First-principles data

| formula | symmetry | system | theory | remark | result | measured |
|---|---|---|---|---|---|---|
| rhombohedral ordered Hg₀.₄Zn₀.₆S₀.₂Te₀.₈ | R3m | - | PET-OMAD-S+D3(BJ) (machine-learned potential) | - | Voigt–Reuss–Hill shear modulus 15.06 GPa; Young's modulus (Voigt–Reuss–Hill average) 41.21 GPa; elastic modulus C11 74.02 GPa; elastic modulus C12 36.64 GPa; elastic modulus C13 38.31 GPa; elastic modulus C33 99.57 GPa | - |
| tetragonal Hf₂Ru | P4/mmm | on the lattice of Ta2Ru | optB86b-vdW | - | D(E) averaged from about 0.2 eV below to about 0.2 eV above EF 0.734 states/eV per atom | - |
| rhombohedral CdIn₄SSb₄ | R3m | - | PET-OMAD-S (machine-learned potential) | without LO-TO splitting | ω_max(Γ) 286 1/cm | - |
| Hf2N2S | Immm | - | r2SCAN | doubtful: two programs disagree under PBEsol | mean κ_lat (T = 300 K) 17.66 W/(m·K); mean κ_lat of the monoisotopic crystal at T = 300 K 17.86 W/(m·K) | - |
| cubic AuCu₄Sn | F4̄3m | - | r2SCAN | - | bulk modulus 132 GPa | - |
| hexagonal AsC₂SeV₄ | P6̄m2 | - | PET-MAD-S 1.6 (machine-learned potential) | - | V/N 12.0 Å3/atom | - |
| tetragonal N₃Nb₂Ta | P4/mmm | - | MACE-MPA-0 (machine-learned potential) | - | V/N 12.9 Å3/atom | - |
| Ga2SbS4 | I4/m | - | PBEsol | - | V/N 22.4 Å3/atom | - |
| NaCdPO4 | I-4 | - | r2SCAN | - | V/N 15.4 Å3/atom | NaCdPO4 (Pna21): volume = 12.71 Å³/atom (diffraction) |
| tetragonal FrI₂K₂ORb | I4mm | - | r2SCAN | - | V/N 39.8 Å3/atom | - |
| hexagonal N₂SeZr₂ | P6₃/mmc | -0.5% biaxial strain in the (0001) plane | HISS | - | V/N 15.0 Å3/atom | - |
| trigonal Fe₂Si | P3̄m1 | +1% biaxial strain in the (0001) plane, other dimensions held | PBEsol | - | ⟨dNN⟩ 2.372 Å; shortest Fe–X distance (X in the first shell) 2.364 Å; distance from Fe to its farthest first-shell neighbor 2.423 Å | - |
| monoclinic BaO₃Pd | C2/m | - | PBEsol | - | lowest zone-center optical phonon frequency (negative if imaginary) 53.89 1/cm | - |
| hexagonal AsRbZn | P6̄m2 | - | MACE-MPA-0 (machine-learned potential) | - | lowest zone-center optical phonon frequency (negative if imaginary) 61.03 1/cm | - |
| Na2LiAg2AuC6 | C2 | - | vdW-DF2 | doubtful | effective mass of electrons 0.41 m₀ | - |
| Sr4As2BrI | R-3m | - | r2SCAN | - | static dielectric constant ε0 11.2 | - |
| tetragonal CaLaSi₄ | I4̄m2 | on the lattice of SrCaSi4 | LDA | - | D(E) averaged from about 0.2 eV below to about 0.2 eV above EF 0.409 states/eV per atom | - |
| monoclinic MoZr₅ | C2/m | - | SG4 | - | D(E) averaged from about 0.2 eV below to about 0.2 eV above EF 1.338 states/eV per atom | - |
| TaWMoSi6 | Fmm2 | - | PET-MAD-S 1.6 (machine-learned potential) | - | formation energy per atom -0.37 eV atom⁻¹ | - |
| La4Se3O4 | Amm2 | -1.6% biaxial strain in the (010) plane | AM05 | - | E_strained − E_unstrained 5.168 meV/atom; average in-plane normal stress (+ tensile, − compressive) -2.455 GPa | - |
| rhombohedral AgGePSe | R3m | - | r2SCAN | - | V/N 22.9 Å3/atom | - |
| rhombohedral K₃PS₃ | R3m | - | PBEsol | - | bulk modulus 18 GPa | - |
| cubic F₆PdSr | Fm3̄m | +1% biaxial strain in the (001) plane | HSE06 | - | V/N 20.3 Å3/atom | - |
| Be2GeSiP4 | I-4 | - | HSE06 | - | calculated VBM–CBM gap 1.55 eV | - |